| Compound | Symmetry | lab value | Theory | Cell volume per atom [Å³ per atom] |
|---|---|---|---|---|
| tetragonal MnNi | P4/mmm | volume = 11.89 Å³/atom (diffraction) | LDA | 10.5 |